SnSb4Se7 in P-3m1 by optB88-vdW → mean atomic volume 28.7 Å3/atom
HfAuGa in #189 by DFT-PBEsol → mean atomic volume 17.7 Å3/atom
NaBiSTe in #160 by DFT-r2SCAN → mean atomic volume 28.2 Å3/atom
ZrRuSi in #62 by MACE-MPA-0 (machine-learned potential) → mean atomic volume 16.5 Å3/atom; vs measured: ZrRuSi (P-62m): volume = 15.78 Å³/atom (diffraction)